First-principles data

TiNbCo4 (space group F-43m), 1 + 1 superlattice
functional: WC
magnetic moment: 0.2 μB/atom

PtRhCo8 (space group P4/m), 1 + 1 superlattice
functional: r2SCAN
magnetic moment: 1.6 μB/atom

full-Heusler MnFe2Si
functional: rMS-RPBEl
magnetic moment: 0.8 μB/atom
lab value: saturation moment per atom 0.55 μB (polycrystal, 3 K, vibrating sample magnetometry)

MoWCoNi (space group P4/mmm), 2 + 2 superlattice
functional: PBEsol
magnetic moment: 0.1 μB/atom